Calculated properties

At the rVV10 level, a sheet of SiTe [Cmc21] (2 layers) shows an electron affinity χ of 4.31 eV.

According to DFT-LDA, a F5KZr(001) slab [#71] (slab thickness = 13.7 Å) has an electron affinity χ of 3.51 eV.

According to HSE, a La2MgMnO6(11-20) slab [#148] (slab thickness = 11.0 Å) has an electron affinity χ of 3.75 eV.

According to GGA-PBEsol, an ordered InP0.5As0.5(010) slab [#8] (slab thickness = 6.3 Å) has an electron affinity χ of 4.61 eV.

At the sX-LDA level, an Ag2As2Si(110) slab [#122] (slab thickness = 7.2 Å) shows an electron affinity χ of 4.13 eV.

At the DFT-LDA level, an ordered Sc0.75In0.25N(001) slab [#59] (slab thickness = 12.7 Å) shows an electron affinity χ of 4.54 eV.

At the HSE level, an yttrium sesquiselenide(010) slab [#15] (slab thickness = 12.0 Å) shows an electron affinity χ of 3.33 eV.

According to r2SCAN+rVV10, a Cl6CsHgTl(11-20) slab [#149] (slab thickness = 13.7 Å) has an electron affinity χ of 4.87 eV.

According to HISS, the (010) surface of BaYNO [Pca21] (8.4 Å film) has an electron affinity χ of 0.74 eV.

According to r²SCAN, the (010) surface of Ba2BiSbO6 [C2/m] (6.0 Å film) has an electron affinity χ of 2.59 eV.

At the PBEsol+D3(BJ) level, a strontium tellurate(001) slab [#13] (slab thickness = 10.6 Å) shows an electron affinity χ of 3.99 eV.

According to GGA-PBEsol, a sheet of Mo2Se3Te (remark: doubtful) has an electron affinity χ of 4.03 eV.

At the HSE level, a zinc(II) oxide(11-20) slab [#160] (slab thickness = 8.1 Å) shows an electron affinity χ of 3.95 eV. Experiment gives ZnO (P63mc) an electron affinity of 4.38 eV ((11-20) face).

According to TM, an ordered Cd0.75Hg0.25Te(11-20) slab [#156] (slab thickness = 11.5 Å) has an electron affinity χ of 3.95 eV.

At the r2SCAN+rVV10 level, the (10-10) surface of MgCN2 [R-3m] (5.6 Å film) (remark: doubtful: the cells may differ in a second way, such as a distortion that only some of them made, so their differences needn't come from the stated change) shows an electron affinity χ of 3.76 eV.

According to r²SCAN, an ilmenite-type zinc metatitanate(10-11) slab [#148] (slab thickness = 8.4 Å) has an electron affinity χ of 3.79 eV.

According to rev-vdW-DF2, a freestanding sheet of STeW [#186] (1 layer thick) (remark: doubtful) has an electron affinity χ of 3.26 eV.

According to r2SCAN+D3(BJ)+SOC, a sheet of Pt2S3Se [Cm] (1 layer) (remark: doubtful) has an electron affinity χ of 4.74 eV.

At the vdW-DF3-opt2 level, a Ca2N3Nb(100) slab [#15] (slab thickness = 9.2 Å) shows an electron affinity χ of 3.23 eV.

At the HSE12s+SOC level, the (100) surface of Tl4InBr5 [I4/m] (20.7 Å film) shows an electron affinity χ of 3.03 eV.

According to optB86b-vdW, the (010) surface of MgCdSeTe [Cc] (17.6 Å film) has an electron affinity χ of 4.15 eV.

According to WC, a neutral Te antisite on the Se site in a sheet of As2SeTe2 (supercell of 60 atoms) has an electron affinity χ of 4.08 eV.

At the GGA-PBEsol level, a scheelite lutetium niobate(001) slab [#88] (slab thickness = 5.4 Å) shows an electron affinity χ of 3.18 eV.

According to HSEsol, the (001) surface of Ca2WO5 [C2] (5.4 Å film) has an electron affinity χ of 1.39 eV.